First-principles data

Compound, Space group, System, Method, Remark, Result, experiment
HfSnO4, P2/c, -, HSEsol, -, calculated smallest direct gap 5.101 eV, -
Cd3ZnO4, Cmmm, -, GGA-PBEsol, -, formation energy -1.1 eV per atom, -
Na2GeN2, I4/mmm, +1.5% biaxial strain in the (100) plane, GGA-PBEsol, -, volume 17 Å³ per atom, -
BaCaAu2Ag2, P-3m1, at 2 GPa, MS-B86bl, -, calculated band gap 0.0 eV, -
VCrPt4, Pmmm, -1.5% uniaxial strain along [010], r²SCAN, doubtful, lattice constant a 2.781 Å; lattice constant b 3.713 Å; lattice constant c 8.468 Å; density 16.78 g/cm³; mean distance to the nearest neighbour 2.685 Å; shortest distance from Pt to its first shell of neighbours 2.680 Å, -
AgInSeTe, Cc, -, LDA, -, volume 29 Å³ per atom, -
Mg3Ga2O6, R3m, -, r²SCAN, -, lattice constant a 3.216 Å; lattice constant c 40.67 Å; density 4.218 g/cm³; mean distance to the nearest neighbour 1.950 Å, -
Sc3Pd2Au, P4/mmm, -, HSE03, -, calculated band gap 0.0 eV, -
Ba2ZrSnO6, P4/mmm, -, evGW@r2SCAN, -, calculated smallest direct gap 4.856 eV, "BaZr0.5Sn0.5O3 (alloy, Pm-3m): band gap = 4.2 eV (UV-vis diffuse reflectance at room temperature)"
Nb2Ga, P-62m, -, r2SCAN-L, -, volume 17 Å³ per atom, -
GeSi5C2, R3m, -, HSE, -, volume 15 Å³ per atom, -
SiC, P3m1, -1.5% uniaxial strain along [11-20], PET-OMAD-S (machine-learned potential), -, volume 10 Å³ per atom, unstrained SiC (R3m): volume = 10.34 Å³/atom (diffraction)